| crystal | symmetry | method | remark | result | experimental value |
|---|---|---|---|---|---|
| RbNb<sub>2</sub>O<sub>4</sub> | Cmm2 | r2SCAN | - | maximum local magnetic moment 0.13 Bohr magnetons; μ<sub>0M</sub> 0.05 T; magnitude of the spin polarisation P at the Fermi energy 67 %; ferromagnetic stabilization energy relative to the lowest competing magnetic order 11.8 meV per magnetic atom | - |
| Li10Ge5IrO18 | P2/c | r2SCAN | the magnetic order is undecided | maximum local magnetic moment 0.34 Bohr magnetons; μ<sub>0M</sub> 0.04 T; magnitude of the spin polarisation P at the Fermi energy 100 % | - |
| CuSO<sub>4</sub>·H<sub>2</sub>O | P-1 | r²SCAN+rVV10 | - | maximum local magnetic moment 0.72 Bohr magnetons; μ<sub>0M</sub> 0.00 T; ferromagnetic stabilization energy relative to the lowest competing magnetic order -2 meV per magnetic atom | - |
| NpAl<sub>2</sub> | Fd-3m | r2SCAN | - | maximum local magnetic moment 3.84 Bohr magnetons; μ<sub>0M</sub> 0.00 T; magnitude of the spin polarisation P at the Fermi energy 0.0 %; ferromagnetic stabilization energy relative to the lowest competing magnetic order -164 meV per magnetic atom | ordered moment = 1.5 μB (polycrystal, for Np, neutron diffraction), saturation moment per atom = 0.4033 μB (bulk magnetization) |
| Tl<sub>3</sub>FeF<sub>5</sub> | Cmcm | r²SCAN+U | the magnetic order is undecided | maximum local magnetic moment 3.50 Bohr magnetons; μ<sub>0M</sub> 0.26 T; ferromagnetic stabilization energy relative to the lowest competing magnetic order 0.0 meV per magnetic atom | - |
| Ti<sub>2</sub>AuZn | I4/mmm | r2SCAN | - | maximum local magnetic moment 0.78 Bohr magnetons; μ<sub>0M</sub> 0.00 T; magnitude of the spin polarisation P at the Fermi energy 0.0 %; ferromagnetic stabilization energy relative to the lowest competing magnetic order -9 meV per magnetic atom | - |
| CeNb3O9 | Ima2 | r²SCAN+U | - | maximum local magnetic moment 0.91 Bohr magnetons; μ<sub>0M</sub> 0.00 T; ferromagnetic stabilization energy relative to the lowest competing magnetic order -4 meV per magnetic atom | - |
| NiFe3O6 | P21 | r²SCAN+U | - | maximum local magnetic moment 3.87 Bohr magnetons; μ<sub>0M</sub> 0.00 T; ferromagnetic stabilization energy relative to the lowest competing magnetic order -157 meV per magnetic atom | - |
| Mn2Fe6C | Fm-3m | r2SCAN | - | maximum local magnetic moment 3.93 Bohr magnetons; μ<sub>0M</sub> 0.27 T; magnitude of the spin polarisation P at the Fermi energy 48 %; ferromagnetic stabilization energy relative to the lowest competing magnetic order -16 meV per magnetic atom | - |
| LiMoF<sub>4</sub> | Cmmm | r2SCAN | - | maximum local magnetic moment 1.19 Bohr magnetons; μ<sub>0M</sub> 0.00 T; ferromagnetic stabilization energy relative to the lowest competing magnetic order -155 meV per magnetic atom | - |
| Cu2Cr2B2O11 | C2/m | PBE | - | maximum local magnetic moment 0.39 Bohr magnetons; μ<sub>0M</sub> 0.00 T; ferromagnetic stabilization energy relative to the lowest competing magnetic order -26 meV per magnetic atom | - |
| Fe3O4 | Cmcm | r2SCAN | - | maximum local magnetic moment 3.69 Bohr magnetons; μ<sub>0M</sub> 0.00 T; ferromagnetic stabilization energy relative to the lowest competing magnetic order -134 meV per magnetic atom | Fe3O4 (Fd-3m): ordered moment = 3.7 μB (powder, for Fe, 298 K, B (octahedral) site, room temperature uncertain); Fe3O4 (spinel, Fd-3m): saturation magnetisation = 0.6 T (298 K) |